First-principles data

Crystal & Space group & Case & Method & Remark & Volume [Å³ per atom] & experiment \\
\hline
TiO2 (titanium oxide) & P63/mmc, no. 194 & under 8 GPa & MACE-MPA-0 (machine-learned potential) & - & 22.8 & TiO2 (P42/mnm) at ambient pressure: volume 10.41 Å³/atom (diffraction) \\
MoRu intermetallic & R-3m, no. 166 & - & rSCAN & - & 14.6 & - \\
PtCu5 intermetallic & P4/mmm, no. 123 & - & DFT (PBEsol) & - & 12.0 & - \\
LiCoC4O4 & P-43m, no. 215 & - & hybrid DFT (HSE06) & - & 17.3 & - \\
ZrAu3 & Pmmn & +3% biaxial strain in the (010) plane & EAM (force field) & doubtful: it relaxed to a cell whose proportions differ from the given one's by over 8% & 19.7 & - \\
VCoSi & R-3m & - & DFT-LDA & - & 12.9 & VCoSi (Pnma): volume 12.23 Å³/atom (293 K, diffraction) \\
Al2PAs & R-3m & - & SOGGA & - & 22.2 & - \\
ordered CaHf0.25Zr0.75S3 & Pm, no. 6 & - & DFT (r2SCAN) & - & 21.8 & - \\
AsS2 & C2 & - & r2SCAN+D3(BJ) & - & 23.4 & - \\
ordered HgGe0.5Si0.5P2 & I-4, no. 82 & - & SCAN+rVV10 & - & 21.3 & - \\
AgAlO2 & Pna21 & -1% biaxial strain in the (001) plane & DFT (r2SCAN) & - & 12.6 & unstrained AgAlO2 (Pna21): volume 12.73 Å³/atom (diffraction) \\
CuAl6 intermetallic & I4/mmm, no. 139 & -1.5% equibiaxial strain in (001) & DFT (PBEsol) & - & 15.1 & - \\
InGa4Al2N7 (indium gallium aluminum nitride) & R3m, no. 160 & - & GFN1-xTB (tight binding) & - & 13.4 & - \\
C10H12Br2CuN4O2 & P-1, no. 2 & under 1 GPa & PET-OMat-S+D3(BJ) (machine-learned potential) & - & 9.8 & C10H12Br2CuN4O2 (P-1) at ambient pressure: volume 10.84 Å³/atom (123 K, diffraction) \\
Sr2ScBiO6 & Fm-3m & - & hybrid DFT (HSE06) & - & 14.0 & - \\
Nb2WMo4 intermetallic & Fmm2, no. 42 & under 4 GPa & DFT (r2SCAN) & - & 16.0 & - \\
VReFe4 intermetallic & F-43m, no. 216 & +2% equibiaxial strain in (001) & DFT (r2SCAN) & doubtful & 12.8 & - \\
Na2CrO4 (sodium chromium oxide) & R-3, no. 148 & +1% equibiaxial strain in (0001) & PET-OMat-S (machine-learned potential) & - & 16.8 & unstrained Na2CrO4 (Cmcm): volume 13.84 Å³/atom (diffraction) \\
B20 CrGe & P213 & +1.5% uniaxial strain along [111] & hybrid DFT (HSE06) & - & 16.2 & - \\
Na3ScF6 (sodium scandium fluoride) & Fm-3m, no. 225 & - & PET-MAD-S 1.6 (machine-learned potential) & - & 14.2 & Na3ScF6 (P21/c): volume 13.20 Å³/atom (diffraction) \\
BaSr4La4 intermetallic & I4/mmm, no. 139 & - & DFT (PBEsol) & - & 42.4 & - \\
Si2GeC3 & Cm, no. 8 & Cm configuration, 50% heteroatomic pairs & PET-OMat-S (machine-learned potential) & - & 11.0 & - \\
Ca5Bi2O2 (calcium bismuth oxide) & P4/mmm, no. 123 & +3.6% equibiaxial strain in (001) & MS2 & - & 25.4 & - \\
TaNb4Mo5 & P4/mmm & - & GAM & - & 16.9 & - \\
NbRuFeIn & F-43m & +3% biaxial strain in the (001) plane & vdW-DF & - & 16.6 & - \\
FeC6Ge2N6 & P-3, no. 147 & - & r2SCAN+rVV10 & doubtful: the cell's symmetry or starting geometry may have kept it from a lower structure & 15.6 & - \\
Mg2SnS4 (magnesium tin sulfide) & Fd-3m, no. 227 & - & MACE-MPA-0 (machine-learned potential) & - & 21.6 & - \\
La7YO12 & Pm & - & PET-OMAD-S (machine-learned potential) & - & 15.5 & - \\
Fe6PtPd intermetallic & Fm-3m, no. 225 & - & EAM (force field) & - & 12.3 & - \\
FeTi2S4 & F-43m & +1.5% biaxial strain in the (111) plane & PET-OMat-S (machine-learned potential) & - & 18.2 & - \\
PbHg3SSe3 & P3m1, no. 156 & -4.5% equibiaxial strain in (0001) & vdW-DF & - & 32.2 & - \\
SnGeO2 & Pc & -0.5% biaxial strain in the (010) plane & rev-vdW-DF2 & - & 17.7 & - \\